DFT results

Calculations on MgAg2Cu in I4/mmm (-1.2% biaxial strain in the (110) plane) with HSE06 hybrid DFT yield a cell volume per atom of 16.2 Å³ per atom. With DFT (PBEsol), we obtain for AuPb in P2_1/m, no. 11 a cell volume per atom of 23.4 Å³ per atom. Calculations on ordered Ga0.5Al0.5P0.5Sb0.5 in Pmm2, no. 25 (+2% equibiaxial strain in (010)) with r2SCAN meta-GGA yield a cell volume per atom of 25.2 Å³ per atom. With rVV10, we obtain for CoPS4 in C2/m, no. 12 a cell volume per atom of 17.6 Å³ per atom. With SevenNet-0 (machine-learned potential), we obtain for Ba2IrNiO6 in Fm-3m, no. 225 a cell volume per atom of 13.7 Å³ per atom. Calculations on MnFe3Ag2Al6 in I4mm, no. 107 with r2SCAN meta-GGA (remark: doubtful) yield a cell volume per atom of 13.8 Å³ per atom. Calculations on B2 PdAl (+2.4% equibiaxial strain in (001)) with DFT-LDA (remark: doubtful: the k-mesh, or the interpolation on it, may be too coarse) yield a cell volume per atom of 14.0 Å³ per atom. Calculations on BeMg3SeTeS2 in Cm, no. 8 (under uniaxial strain of +1.6% in the [010] direction) with DFT (PBEsol) yield a cell volume per atom of 23.5 Å³ per atom. With HSE06 hybrid DFT, we obtain for BaNi2P2 in I4/mmm, no. 139 (at p = 3 GPa) a cell volume per atom of 17.7 Å³ per atom. With DFT (PBEsol), we obtain for ZnHg3Te4 in P-43m a cell volume per atom of 32.7 Å³ per atom. With BLYP, we obtain for ordered Mg0.5Cd0.5SiAs2 in I-4, no. 82 a cell volume per atom of 25.6 Å³ per atom. With DFT (PBEsol), we obtain for Hf2Ti2CN3 in P-3m1 a cell volume per atom of 10.6 Å³ per atom. With PET-OMat-S (machine-learned potential), we obtain for LaAuGa6 in P4/mmm a cell volume per atom of 20.4 Å³ per atom. Calculations on BaCdAl in I4/mmm, no. 139 with HSE06 hybrid DFT yield a cell volume per atom of 32.1 Å³ per atom. With r²SCAN+D3(BJ)-ATM, we obtain for ordered SbSeBr0.25Cl0.75 in Cm, no. 8 a cell volume per atom of 28.8 Å³ per atom. Measurements on FeAl (Pm-3m) find a volume of 12.32 Å³/atom (diffraction). With r2SCAN meta-GGA, we obtain for CsCl-type iron monoaluminide a cell volume per atom of 11.6 Å³ per atom.